La-Ni-Bi compound LaNiBi (F-43m), (110) slab, NSP calculation by r2SCAN meta-GGA → surface energy γ 0.95 J m-2
AlBeAsTe (P6_3mc), (11-20) slab by r2SCAN meta-GGA → ionization potential 5.63 eV
KCdAs (Pbca), (210) surface by r2SCAN meta-GGA → surface energy γ 0.35 J m-2
CaCd3O4 (calcium cadmium oxide) (Pm-3m) by r²SCAN+rVV10 → formation energy from the elements -1.81 eV atom⁻¹
W7MoTe16 (tungsten molybdenum telluride) (Pm) by HSE06 hybrid DFT → calculated electronic band gap 0.00 eV
YAlN2 (P3121) by r2SCAN meta-GGA → high-frequency dielectric constant ε_∞ (r2SCAN) 5.62
AgScV2Te4 (P21/m), temperature: 300 by r2SCAN meta-GGA (remark: without scattering by spins) → highest principal lattice thermal conductivity (LTC) at 300 K from an r2SCAN phonon BTE calculation 0.91 W/(m K), isotropic average of the lattice thermal conductivity tensor at 300 K without isotopic disorder (phonon Boltzmann equation, r2SCAN meta-GGA) 0.75 W/(m K), phononic thermal conductivity κ_ph parallel to the crystallographic a axis at 300 K from the BTE at the r2SCAN level 0.77 W/(m K), b-axis lattice thermal conductivity at 300 K from the Boltzmann transport equation with r2SCAN 0.91 W/(m K), lattice thermal conductivity κ_L in the c direction at 300 K from the phonon BTE with the r2SCAN functional 0.55 W/(m K)
Ca7Sn2Bi2 (R-3m) by HSE06 hybrid DFT → calculated electronic band gap 1.14 eV
La2ScAlO6 (P21/c) by r2SCAN meta-GGA → magnetic moment 0.00 μB per atom
BCT-ZnO, temperature: 300 by r2SCAN meta-GGA → highest principal lattice thermal conductivity (LTC) at 300 K from an r2SCAN phonon BTE calculation 28.39 W/(m K), isotropic average of the lattice thermal conductivity tensor at 300 K without isotopic disorder (phonon Boltzmann equation, r2SCAN meta-GGA) 27.34 W/(m K), r2SCAN BTE 4ph share of heat-carrying phonon scattering at T = 300 K 13.0 %, cutoff MFP giving half of the total lattice thermal conductivity at 300 K by the BTE with the r2SCAN meta-GGA 90.1 nm, phononic thermal conductivity κ_ph parallel to the crystallographic a axis at 300 K from the BTE at the r2SCAN level 24.27 W/(m K), b-axis lattice thermal conductivity at 300 K from the Boltzmann transport equation with r2SCAN 24.27 W/(m K) [expt.: ZnO (wurtzite, P63mc): thermal conductivity = 60 W/(m K) (in the basal plane)]
BaZr2Ti4O13 (barium zirconium titanium oxide) (C2/m), (401) slab by r2SCAN meta-GGA → surface energy γ 0.37 J m-2
HfO4Se (C2/c) by r²SCAN+D4 → static dielectric constant κ 11.2
ZrBiSrCs3Te3 (P2_1/c) by r2SCAN meta-GGA → shear modulus 5 GPa, E-modulus 12 GPa
TiZr3O4S4 (R3) by r²SCAN with the gap of HSE06, with independent particles → largest principal refractive index at 532 nm 2.90
2H-TaS2 (P63/mmc) by r²SCAN+rVV10, with independent particles → k (film, λ = 365 nm) 1.06, index of refraction of the film at 365 nm 3.22
CaPb2SnTe4 (R-3m), temperature: 900, bands: hse06, carriers: electrons, doping: 19 by strained cells' stresses (r²SCAN) → longitudinal elastic stiffness given to AMSET 77 GPa
CrB-type NbB (Cmcm) by r2SCAN meta-GGA → volume 11.4 Å3/atom [expt.: volume = 11.39 Å³/atom (diffraction)]
TlBiO3 (thallium bismuth oxide) (R3c), temperature: 300 by Boltzmann equation in r²SCAN → r²SCAN-calculated mean κ_ph at 300 K 2.8 W/(m K), r2SCAN BTE phonon thermal conductivity κ_ph in the direction of poorest heat conduction at 300 K 2.68 W/(m K), ratio of largest to smallest principal lattice thermal conductivity at 300 K from the phonon Boltzmann equation at the r²SCAN level 1.06, mean fractional phonon linewidth at T = 300 K from r²SCAN Boltzmann transport calculations 5.22 %, fractional contribution of intermode tunnelling to κ_ph at T = 300 K from the phonon Boltzmann equation in r2SCAN 16.64 %
Ta5GaSn2 (I4/mcm), (100) surface by r2SCAN meta-GGA → surface energy γ 2.10 J m-2
BiCoTe (P213), (110) surface, no spin by r²SCAN+rVV10 (remark: may be polar) → surface energy γ 0.96 J m-2
MgZnSb4 (magnesium zinc antimonide) (F222), (311) slab by r2SCAN meta-GGA (remark: may be polar) → surface energy γ 0.41 J m-2
Na2AgAl4Si2 (sodium silver aluminum silicide) (I4/mmm), spin-orbit: if heavy by phonons alone in r²SCAN, at 300 K → r2SCAN electron-phonon resistivity at 300 K, SOC-corrected where applicable 22.98 μΩ-cm, electron mean free path λ at 300 K (r2SCAN, with any SOC correction) 17.1 nm
LiAlAs2 (lithium aluminum arsenide) (Pca2_1) by r²SCANh → calculated minimum direct energy gap 2.32 eV, density 3.74 g/cm^3
Cs3AsS3 (P2_13) by r²SCAN+rVV10 → incompressibility 15 GPa
PbS (Cmcm), temperature: 300, bands: hse06, doping: 19 by Boltzmann transport at a constant relaxation time (r²SCAN's bands fitted to HSE06's, with spin-orbit coupling) → thermoelectric power from the band structure alone for 10¹⁹ holes/cm³ at 300 K 234 μV K⁻¹, conductivity effective mass m*_c for 10¹⁹ cm⁻³ p-type doping at 300 K 0.23 m0, hole Fermi-surface complexity factor (carrier density 10¹⁹ cm⁻³, T = 300 K) 4.2, power factor S²σ at optimal hole doping at 300 K for a relaxation time of 10 fs 14.2 μW/(cm K²), p-type PF_max (best axis, 300 K, τ = 10 fs) 25.6 μW/(cm K²), ratio of the maximum p-type power factor along the best axis to the worst-axis power factor at the same carrier concentration and 300 K 18.0
Sc6Ir2O (scandium iridium oxide) (P2_1/c) by r2SCAN meta-GGA → incompressibility 96 GPa
MgCo2O4 (Pnma) by Boltzmann equation in r²SCAN → fractional contribution of intermode tunnelling to κ_ph at T = 300 K from the phonon Boltzmann equation in r2SCAN 4.54 %, ratio of largest to smallest principal lattice thermal conductivity at 300 K from the phonon Boltzmann equation at the r²SCAN level 3.97, r2SCAN BTE phonon thermal conductivity κ_ph in the direction of poorest heat conduction at 300 K 6.62 W/(m K), mean fractional phonon linewidth at T = 300 K from r²SCAN Boltzmann transport calculations 1.17 %, average lattice thermal conductivity at 300 K from the Boltzmann transport equation with r2SCAN 14.21 W/(m K)
MgSr2TeO6 (R-3) by r2SCAN meta-GGA → electron density-of-states effective mass 0.45 m0, DOS effective mass m_d* for holes 7.49 m0, smallest vertical gap to the next band up among states near the conduction band edge 2.97 eV, effective electron mass m_n* in the direction of lowest mass 0.43 m0, effective electron mass m_n* in the direction of largest mass 0.48 m0, energy of the lowest opposite-spin conduction state above the conduction band minimum 0.00 eV
K3NaCaC3N6 (R-3m) by r2SCAN meta-GGA → calculated electronic band gap 3.98 eV
LaAgTi2O6 (lanthanum silver titanium oxide) (R32) by r2SCAN meta-GGA → volume 11.7 Å3/atom
AgScO2 (silver scandium oxide) (R-3m), (10-17) slab by r2SCAN meta-GGA (remark: perhaps lowered by a distortion) → surface energy γ 1.03 J m-2
Co-Be compound CoBe2 (P-62m), spin-orbit: if heavy by linear response in r²SCAN → electron-phonon coupling constant 0.33